Calculated properties

According to PBEsol, full-Heusler ScPd2Sn has a unit-cell parameter a of 6.496 Å, a density ρ of 9.123 g/cm³ and a nearest-neighbor distance averaged over all atoms of 2.813 Å. In experiments on it, a = 6.509 Å (powder X-ray diffraction).
At the PBEsol level, In2PSb (P-4m2) shows a unit-cell parameter a of 4.374 Å, a c-axis length of 6.208 Å, a density ρ of 5.347 g/cm³ and a nearest-neighbor distance averaged over all atoms of 2.639 Å.
According to PBEsol, Hf2Ge (I4/mcm) (biaxially strained by -1.2% in the (001) plane) has a unit-cell parameter a of 6.477 Å, a c-axis length of 5.280 Å, a density ρ of 12.88 g/cm³, a nearest-neighbor distance averaged over all atoms of 2.734 Å, a distance from germanium to the closest atom in its first coordination shell of 2.640 Å and a longest center-to-vertex distance in the Ge coordination polyhedron of 2.781 Å. When unstrained Hf2Ge (CuAl2 type, I4/mcm) is measured, a = 6.574, c = 5.361 Å.
According to PBEsol, KLiTe (P4/nmm) has a unit-cell parameter a of 4.779 Å, a c-axis length of 7.650 Å, a density ρ of 3.301 g/cm³ and a nearest-neighbor distance averaged over all atoms of 3.058 Å. In the lab, it shows a = 4.839, c = 7.717 Å (diffraction).
At the PBEsol level, hexagonal MoP (+1.5% [1-100] uniaxial strain) shows a unit-cell parameter a of 3.240 Å, a c-axis length of 3.162 Å, a density ρ of 7.403 g/cm³, a nearest-neighbor distance averaged over all atoms of 2.440 Å, a distance from phosphorus to the closest atom in its first coordination shell of 2.440 Å and a longest center-to-vertex distance in the P coordination polyhedron of 2.448 Å. Experiment gives unstrained MoP (WC type, P-6m2) a = 3.223, c = 3.191 Å. Experiment gives unstrained MoP (hexagonal, P-6m2) a density of 7.34 g/cm³ (298 K).
According to PBEsol, MgHgS2 (P-4m2) (biaxially strained by -1% in the (001) plane) has a unit-cell parameter a of 4.071 Å, a c-axis length of 5.742 Å, a density ρ of 5.044 g/cm³, a nearest-neighbor distance averaged over all atoms of 2.467 Å, a distance from sulfur to the closest atom in its first coordination shell of 2.443 Å and a longest center-to-vertex distance in the S coordination polyhedron of 2.540 Å.
At the PBEsol level, SrSi (Cmcm) shows a unit-cell parameter a of 4.741 Å, a unit-cell edge length b of 11.27 Å, a c-axis length of 4.003 Å, a density ρ of 3.593 g/cm³ and a nearest-neighbor distance averaged over all atoms of 2.843 Å. Experiment gives it a = 4.826, b = 11.337, c = 4.052 Å (on the paper's own axes) and a density of 3.39 g/cm³ (CrB type (CaSi isotype), single crystal).
According to PBEsol, B1 YN has a unit-cell parameter a of 4.855 Å, a density ρ of 5.974 g/cm³, a nearest-neighbor distance averaged over all atoms of 2.427 Å and a mean bond length at the Y site for 6-fold coordination of 2.427 Å. Experimentally, it has a = 4.88 Å (X-ray diffraction) and a density of 5.89 g/cm³ (X-ray density).